Compound	Space group	Functional	Result	expt.
claudetite (arsenic(III) oxide)	P21/c, No. 14	BEEF-vdW, with its ensemble's spread	E_form -1.20 eV per atom	formation enthalpy -654.7 kJ/mol (298.15 K, critical compilation of thermochemical measurements)
molybdenum oxydichloride	C2/m, No. 12	GGA-PBE	a-axis lattice constant 15.287 Å; length of lattice vector b 3.781 Å; c 6.570 Å; unit-cell angle β 106.83 °	a = 12.721, b = 3.755, c = 6.524 Å (monoclinic NbOCl2-type layered, on the paper's own axes)